[r²SCAN] wurtzite-derived Mg2PN3, (010) face: surface energy per unit area = 1.63 J m-2
[r²SCAN] PbCdRu2O7 (space group Imma, #74), neutral missing O atom: ΔM_tot per vacancy = 0.00 Bohr magnetons
[r²SCAN] Ga2Al4O9 (space group P-3c1, #165): E_f = -2.89 eV atom⁻¹
[the study of doping limits (r2SCAN, against HSE06's band edges)] tetragonal garnet CaGeO3: n-type doping limit (E_CBM − EF) = 0.24 eV, p-type dopability limit above the valence band edge = 1.91 eV
[r²SCAN] Hf3Pt2CuInGe2 (space group P3m1, #156): net magnetic moment μ = 0.00 μ_B/atom
[r²SCAN] GdHf3Ti8O23Cl (space group P1, #1): volume = 12.1 Å³ per atom
[r²SCAN] WNiSi (space group Pnma, #62): net magnetic moment μ = 0.00 μ_B/atom
[r²SCAN] K2AlH5 (space group P4/mmm), (111) surface: surface energy per unit area = 0.29 J m-2
[r²SCAN] Bi7As9O24 (space group P1, #1): E_f = -1.33 eV atom⁻¹
[r²SCAN] K3Sc10S15 (space group C2/m, #12), (001) face: vacuum work function = 0.69 eV
[r²SCAN] TaC (space group P63/mmc): volume = 11.3 Å³ per atom [measured: TaC (Fm-3m): volume 11.04 Å³/atom (diffraction)]
[r²SCAN] perovskite CaRhO3: shear modulus μ = 76 GPa, tensile modulus = 201 GPa
[r²SCAN] Rb2CaMgH6 (space group P4/mmm, #123): calculated direct band gap = 3.83 eV
[r²SCAN] TlNdSe2 (space group R-3m, #166) (remark: 4f moments left out): net magnetic moment μ = 0.00 μ_B/atom
[r²SCAN] CuNi2Se6 (space group Pnnm, #58): max. atomic moment = 1.06 Bohr magnetons, spontaneous magnetization = 0.00 T, spin polarization ratio at the Fermi energy (absolute value) = 0.00 %, ferromagnetic stabilization energy relative to the lowest competing magnetic order = -46 meV per magnetic atom
[HSE] Sr15Ti16SnO48 (space group Fmm2, #42): calculated Eg^SOC = 2.63 eV, D_calc = 5.16 g/cc, energy relative to the most stable decomposition products = 11 meV/atom